First-principles data

* tantalum rhenium oxide TaReO₆ (P1): r²SCAN+rVV10 volume per atom 14 Å³ per atom
* CaPbFeNbO₆ (R3): r²SCAN+U volume per atom 12 Å³ per atom
* strontium yttrium telluride SrY₃Te₄ (I4/mmm): r²SCAN+rVV10 volume per atom 31 Å³ per atom
* La₃Ni₂B₂N₃ (I4/mmm): r²SCAN volume per atom 14 Å³ per atom; vs experiment: volume = 14.30 Å³/atom (diffraction)
* Mo₅SiP₄ (P-6m2): r²SCAN volume per atom 14 Å³ per atom
* Zn₂TeSe (R3m): r²SCAN+rVV10 volume per atom 25 Å³ per atom
* zirconium osmium platinum antimonide Zr₂OsPtSb₂ (P-4m2): PBEsol volume per atom 21 Å³ per atom
* RhSnSbO₆ (P4₂nm): r²SCAN volume per atom 11 Å³ per atom